First-principles data

Be₂Cd₃STe₄ [R3m, no. 160] by r2SCAN -> volume 28.3 Å³ per atom
NbPt₃ [I4/mmm, no. 139] by PBEsol -> volume 15.4 Å³ per atom; vs expt.: NbPt3 (P21/m): volume = 15.35 Å³/atom (diffraction)
AgLiMgO2 [C2/m] by r2SCAN -> m_e* 0.37 m0
ordered Mg₀.₅Zn₀.₅Sc [P4mm, no. 99] by PBEsol (remark: without LO-TO splitting) -> highest Γ-point phonon frequency 238 cm-1
CdGePAs [R3m, no. 160] by PBEsol -> c13 35.36 GPa, c33 109.7 GPa, c44 22.55 GPa, polycrystalline Poisson's ratio ν (Hill average) 0.343, longitudinal sound speed in the polycrystalline material 4.236 km/s, transverse sound velocity v_t of the polycrystalline aggregate 2.069 km/s
CaCu3Si [I4mm] by LDA -> mean density of states in a window of roughly ±0.2 eV centred on E_F 0.425 states/eV per atom
LiYPtSi [F-43m] by MACE-MPA-0 (machine-learned potential) -> compression modulus 114 GPa
MgCd₂InPd₆Si₂ [R3m, no. 160] by PET-OMat-S (machine-learned potential) -> volume 16.8 Å³ per atom